[r²SCAN+U] Mn₅Mg₂O₁₂ (P2/m): formation energy = -2.06 eV/atom
[r²SCAN+rVV10] TaHf₂O₆Br (Cmcm): volume = 15.4 Å³/atom
[HSE06] LiS (I4/mcm): calculated least direct gap = 3.37 eV, density = 1.57 g/cm³, energy above competing phases = 136 meV/atom
[r²SCAN+U] CaCo3O6 (P-6): largest atomic moment = 0.37 μB, magnetisation = 0.00 T, lead of parallel spins over the best other order = -1 meV per magnetic atom
[DD-RSH-CAM with spin-orbit coupling] Mg₅Pb₂Se₇ (R-3m): calculated excess of the least direct gap over the band gap by DD-RSH-CAM = 0.44 eV
[HSE06] HfCu₂Tl₂Te₄ (P4₂/mcm): calculated least direct gap = 1.28 eV
[PBEsol] Ni₂BaF₆ (Fm-3m): width W of the frontier d bands = 2.42 eV, strongest hopping in the frontier d bands = 0.335 eV, spread of the frontier d orbitals' levels = 0.83 eV
[r2SCAN] ScCsP₂O₇ (P312): net magnetic moment = 0.00 μB/atom
[r²SCAN+rVV10] Au2O2(NO3) (C2/m): density = 6.53 g/cm³, cohesive energy = 3.36 eV/atom
[r2SCAN] W₂VSc₂C₅ (P-6m2): formation energy = -0.46 eV/atom
[r2SCAN] Fe4AsP (Pm): largest atomic moment = 2.85 μB, magnetisation = 0.00 T, size of the spin polarisation at Fermi level = 0.0 %
[a learned potential, which relaxed it where DFT didn't] CuBi₂RbTe₃Se (Cmcm): volume, as a learned potential alone relaxes it = 31.90 Å³ per atom, formation energy, as a learned potential alone relaxes it = -0.382 eV per atom, energy above rivals, as a learned potential alone relaxes it = 60 meV per atom
[r2SCAN] MgZr2Si2 (P4/mbm): volume = 18.2 Å³/atom
[r²SCAN+rVV10] TiCs₂Br₆ (Fm-3m): formation energy = -1.77 eV/atom; vs observed: formation enthalpy -1553 kJ/mol
[PBE] black As: net magnetic moment = 0.00 μB/atom
[PBE] Be₅MgN₄ (P2₁/m): density = 2.80 g/cm³, cohesive energy = 5.10 eV/atom
[r²SCAN+rVV10] ZrCuSiAs-type ZnLaAsO: shear modulus = 45 GPa, Young's modulus = 113 GPa
[r2SCAN] GaPt₂USi (I4mm): largest atomic moment = 2.54 μB, magnetisation = 0.00 T, size of the spin polarisation at Fermi level = 0.0 %, lead of parallel spins over the best other order = -25 meV per magnetic atom
[HSE06+D3] InAgGeSe₄ (I-4): net magnetic moment = 0.00 μB/atom
[r2SCAN] Be₂CuCo₃Si₂ (P-4m2): net magnetic moment = 0.24 μB/atom
[r2SCAN] NaBiC₂O₆ (I222): formation energy = -1.54 eV/atom
[r²SCAN+U] K2CoO3 (C2/m): largest atomic moment = 2.84 μB, magnetisation = 0.00 T, lead of parallel spins over the best other order = -326 meV per magnetic atom
[PBE] H₃OLuF₄ (Cc): net magnetic moment = 0.00 μB/atom
[HSE06] CrMg₃S₄ (I4/mcm): calculated least direct gap = 2.29 eV, density = 3.02 g/cm³
[r²SCAN+U] Ni3Fe3O8 (Cm): formation energy = -1.35 eV/atom
[r2SCAN] Be₂Ir₂La (I4/mmm): density = 11.21 g/cm³, energy above competing phases = 138 meV/atom, cohesive energy = 5.70 eV/atom, states at Fermi level = 0.34 per eV per atom
[r2SCAN] AlLiK₂P₂ (Ibam): formation energy = -0.79 eV/atom
[r²SCAN+U] orthorhombic MnNdO₃ (remark: 4f levels left out): calculated band gap = 0.18 eV
[r²SCAN+rVV10] SnS (R-3m): density = 4.78 g/cm³, energy above competing phases = 102 meV/atom, cohesive energy = 3.69 eV/atom; vs observed: SnS (Pnma): cohesive energy 682 kJ/mol (heats of formation); SnS (orthorhombic, Pnma): density 5.22 g/cm³ (298 K)
[r²SCAN+U] CaFeF6 (P21): calculated band gap = 0.95 eV
[r2SCAN] antiperovskite AlCo₃C: volume = 10.3 Å³/atom
[HSE06] α-GaLiO₂: calculated band gap = 5.95 eV; vs observed: GaLiO2 (Pna21): band gap 5.6 eV (powder, optical band gap)